Computed values

[a dielectric-dependent hybrid + spin-orbit coupling] junction between β-(InxGa1−x)2O3 (x = 0.125) and β-AlGaO3 (substrate: β-Al0.5Ga1.5O3(010)) (remark: this method failed a lab check: barrier for holes): valence band offset of β-In0.25Ga1.75O3 with respect to β-AlGaO3 = -0.0184 eV
[HSE06 + spin-orbit coupling] junction between AlN and GaN (substrate: GaN(0001)): conduction band offset of GaN with respect to AlN = -1.37 eV, calculated band gap of AlN = 5.08 eV, calculated band gap of GaN = 3.22 eV [measured: the interface of AlN with GaN (zincblende): conduction band offset = 1.4 eV (in size, at Gamma point)]
[r²SCAN] ZrAl3 (zirconium trialuminide) in P4/mmm, #123: D_calc = 4.13 g/cc, formation energy with respect to competing phases = 9 meV/atom, cohesive energy = 4.63 eV per atom, density of states at the Fermi energy = 0.27 per eV per atom [measured: ZrAl3 (tetragonal, I4/mmm): density = 4.1 g/cm³]
[r²SCAN] Ag/Ta: γ_int = 0.917 J/m², ideal work of separation = 2.56 J/m²
[r²SCAN+rVV10 with HSE06 band edges] Fm-3m NaI(100) on Fm-3m CaTe(100): valence band offset of NaI with respect to CaTe = -1.92 eV, conduction band offset of NaI with respect to CaTe = 0.527 eV
[r²SCAN] ZnAl2O4 spinel in Fd-3m: average volume per atom = 9 Å3/atom [measured: volume = 9.44 Å³/atom (diffraction)]
[r²SCAN] Ti4Re2Co3Be in P4/mmm: average volume per atom = 13 Å3/atom
[r²SCAN+rVV10] Si2CN4(100) with a fcc Co(110) overlayer: minimum interfacial distance = 1.95 Å, interfacial dipole energy = -0.174 eV
[r²SCAN+rVV10 with HSE06 band edges] Cu(100) contact to tetragonal BaTiO3(100) (remark: this method failed a lab check: a barrier's change between two metals on one substrate): barrier height ΦBn = 0.120 eV, barrier height ΦBp = 3.16 eV
[r²SCAN] ZnHf5B8 in Pmma, #51: formation energy per atom = -1.0 eV per atom
[r²SCAN] Zn2SiO5 in Imm2: D_calc = 3.65 g/cc, formation energy with respect to competing phases = 115 meV/atom, cohesive energy = 4.60 eV per atom
[r²SCAN+rVV10] SnO2(100) with a NiSi2(111) overlayer: minimum interfacial distance = 1.66 Å, interfacial dipole energy = -1.71 eV
[r²SCAN+rVV10] cubic ZnS(111)B with an Al(111) overlayer, coincidence cell 3 (remark: this method failed a lab check: work of separation): work of separation W_sep = 0.881 J/m²
[HSE06 + spin-orbit coupling] junction between InxGa1−xAs (x = 0.6875) and In0.1875Al0.8125As0.625Sb0.375 (substrate: InP(001)): conduction band offset of In0.1875Al0.8125As0.625Sb0.375 with respect to In0.6875Ga0.3125As = 1.09 eV, valence band offset of In0.6875Ga0.3125As with respect to In0.1875Al0.8125As0.625Sb0.375 = 0.0226 eV, calculated band gap of In0.6875Ga0.3125As = 0.477 eV, calculated band gap of In0.1875Al0.8125As0.625Sb0.375 = 1.59 eV
[r²SCAN+rVV10 with HSE06 band edges] LiBr(100)/SrSe(100) junction: valence band offset of LiBr with respect to SrSe = -1.98 eV, conduction band offset of LiBr with respect to SrSe = 1.22 eV
[r²SCAN+rVV10 with HSE06 band edges] BaF2(111)/La3TaO7(110) junction, coincidence cell 2: valence band offset of BaF2 with respect to La3TaO7 = -3.61 eV, conduction band offset of BaF2 with respect to La3TaO7 = 0.301 eV
[r²SCAN+rVV10] CaO(100) with a hexagonal Co(10-11) overlayer (remark: this method failed a lab check: work of separation): work of separation W_sep = 1.06 J/m²
[r²SCAN+rVV10] Cu2ZnSiS4(010) with a Cu(110) overlayer (remark: this method failed a lab check: work of separation): work of separation W_sep = 1.33 J/m²
[r²SCAN] V3AlO9 in C2/c, #15: D_calc = 2.84 g/cc, formation energy with respect to competing phases = 7 meV/atom, cohesive energy = 5.97 eV per atom
[HSE06 + spin-orbit coupling] junction between GaSb and InxAl1−xAs (x = 0.875) (substrate: In0.875Al0.125As(001)): conduction band offset of In0.875Al0.125As with respect to GaSb = -0.806 eV, valence band offset of GaSb with respect to In0.875Al0.125As = 0.718 eV, calculated band gap of GaSb = 0.655 eV, calculated band gap of In0.875Al0.125As = 0.567 eV
[r²SCAN+rVV10] V2AlC(0001) with a HfN(100) overlayer: work of separation W_sep = 3.02 J/m², minimum interfacial distance = 2.29 Å, CPD = -2.65 eV
[r²SCAN+rVV10] YCuS2(100) with a La2O2S(01-11) overlayer: work of separation W_sep = 0.832 J/m², minimum interfacial distance = 2.16 Å, interfacial dipole energy = -1.82 eV
[r²SCAN] W8Ge in R-3, #148: average volume per atom = 16 Å3/atom
[r²SCAN+rVV10 with HSE06 band edges] PtTeS/PtS2 heterobilayer (remark: this method failed a lab check: barrier for holes): valence band offset of PtS2 with respect to PtTeS = -0.471 eV
[r²SCAN+rVV10 with HSE06 band edges] Mo(110) on Hf-ended SrHfO3(101) (orthorhombic perovskite structure): barrier height ΦBn = 1.99 eV
[r²SCAN+rVV10 with HSE06 band edges] YP(100) contact to InAs(100) (remark: this method failed a lab check: a barrier's change between two metals on one substrate): barrier height ΦBn = 0.0732 eV, barrier height ΦBp = 0.218 eV
[r²SCAN+rVV10 with HSE06 band edges] RbF(100)/NaErS2(10-14) junction (remark: 4f levels left out): valence band offset of RbF with respect to NaErS2 = -5.02 eV, conduction band offset of RbF with respect to NaErS2 = -0.418 eV
[r²SCAN+rVV10 with HSE06 band edges] ScSi(001) contact to AlN(11-20), coincidence cell 2 (remark: this method failed a lab check: a barrier's change between two metals on one substrate): barrier height ΦBn = 2.45 eV, barrier height ΦBp = 3.20 eV
[HSE06 + spin-orbit coupling] junction between GaAs1−xSbx (x = 0.3125) and In0.0625Al0.875Ga0.0625As (substrate: In0.0625Al0.9375As(001)): conduction band offset of In0.0625Al0.875Ga0.0625As with respect to GaAs0.6875Sb0.3125 = 0.143 eV, valence band offset of GaAs0.6875Sb0.3125 with respect to In0.0625Al0.875Ga0.0625As = 0.938 eV, calculated band gap of GaAs0.6875Sb0.3125 = 0.882 eV, calculated band gap of In0.0625Al0.875Ga0.0625As = 1.96 eV
[r²SCAN+rVV10 with HSE06 band edges] cubic ZnS(110)/Lu2O3(110) junction: valence band offset of ZnS with respect to Lu2O3 = 1.90 eV, conduction band offset of ZnS with respect to Lu2O3 = -0.417 eV
[r²SCAN+rVV10 with HSE06 band edges] ScF3(110)/LiF(100) junction, coincidence cell 2: valence band offset of ScF3 with respect to LiF = 0.342 eV, conduction band offset of ScF3 with respect to LiF = -2.71 eV
[r²SCAN+rVV10 with HSE06 band edges] P42/nmc ZrO2(101) on R3m InSe(0001): valence band offset of ZrO2 with respect to InSe = -2.20 eV, conduction band offset of ZrO2 with respect to InSe = 2.36 eV